First-principles data

| compound | space group | case | observed | functional | remark | result |
|---|---|---|---|---|---|---|
| In4GaSb5 | No. 8 | -1.2% biaxial strain in the (001) plane | - | GGA-PBE | - | lattice constant a 15.17 Å; lattice constant b 4.591 Å; lattice constant c 11.36 Å; density 5.450 g/cm³; mean distance to the nearest neighbour 2.788 Å; shortest distance from In to its first shell of neighbours 2.842 Å |
| GdYAs2 | R-3m | - | - | GGA-PBE | - | volume 25.2 Å³/atom |
| zinc-blende CuCl | F-43m | +0.75% biaxial strain in the (110) plane | unstrained CuCl (F-43m): band gap = 3.4 eV | GFN1-xTB (tight binding) | - | calculated smallest direct gap 1.746 eV |
| Nb2Mo4IrPt | No. 6 | -0.8% uniaxial strain along [010] | - | PW91 | - | density of states within about 0.2 eV of the Fermi level 1.154 states/eV per atom; energy relative to the unstrained cell 1.309 meV/atom; uniaxial stress, positive in tension -3.197 GPa |
| Hf4SO7 | No. 1 | - | - | SevenNet-l3i5 (machine-learned potential) | without LO-TO splitting | top optical phonon 687 cm-1 |
| PdCo4 | No. 139 | - | - | MACE-MPA-0 (machine-learned potential) | - | bulk modulus 192 GPa |
| Ga2SeS | No. 164 | - | - | DFT-LDA | - | calculated band gap 0.97 eV |
| TaNb5N6 | No. 8 | - | - | DFT-LDA | - | volume 10.5 Å³/atom |